First-principles data

β-Y₂Si₂O₇ (space group C2/m) / MACE-MPA-0 (machine-learned potential) / shear modulus (Hill average): 57.62 GPa / Young's modulus (Hill average): 151.0 GPa / energy relative to the P21/m structure: -12.71 meV/atom / Poisson's ratio (Hill average): 0.310 / longitudinal speed of sound in a polycrystal: 7.348 km/s / transverse speed of sound in a polycrystal: 3.853 km/s; vs experimental value: shear modulus = 65 GPa, Young's modulus = 170 GPa, Poisson's ratio = 0.32
cobalt silver silicide CoAgSi₂ (space group Pmn2₁) / MACE-MPA-0 (machine-learned potential) / volume: 14.1 Å³ per atom
tantalum titanium vanadium oxide TaTiV₂O₈ (space group Cm), under biaxial strain of -1% in the (001) plane / DFT (PBEsol) / longest distance from O to its first shell of neighbours: 2.200 Å / strain normal to the (001) plane: 0.810 %
titanium molybdenum silicide TiMoSi (space group P6̄2m) / PET-OMat-S (machine-learned potential) / lowest optical phonon at the zone centre (negative if imaginary): 97.45 cm⁻¹
SiO2 (space group C2221), +2% biaxial strain in the (001) plane / HSE06@PBE / calculated band gap: 7.42 eV; vs experimental value: unstrained SiO2 (quartz, P3121): band gap = 9.0 eV (approximate)
MoSSe (space group P3m1) / optB88-vdW / volume: 19.7 Å³ per atom
rhombohedral Bi₂MnSe₄ / DFT-LDA / calculated band gap: 0.36 eV
Cd₂AsCl (space group R3m), under biaxial strain of -1.2% in the (0001) plane / DFT (PBEsol) / strain normal to the (0001) plane: 1.161 %
CoCu₃Al₃ intermetallic (space group R3m), under biaxial strain of +1.2% in the (0001) plane / MACE-MPA-0 (machine-learned potential) / volume: 13.2 Å³ per atom
rhombohedral Sb (space group R-3m) / revPBE / volume: 32.7 Å³ per atom; vs experimental value: volume = 30.21 Å³/atom (299 K, diffraction)
MgZnF4 (space group Cmmm) / HSE06@PBE / calculated band gap: 7.72 eV
Ga₂Ge₄O₁₁ (space group P1̄), same cell size and shape as In₂Ge₄O₁₁ / PBE0@PBE / calculated band gap: 4.21 eV